{"compound": "orthorhombic La₂Ti₂O₇", "space_group": "Cmc2₁", "method": "HSE06", "calculated least direct gap [eV]": 4.62, "calculated band gap with spin-orbit coupling [eV]": 4.44, "experiment": "La2Ti2O7 (layered perovskite, P21): band gap = 4.05 eV (powder, UV-Vis diffuse reflectance); La2Ti2O7 (monoclinic perovskite, P21): band gap = 3.8 eV"}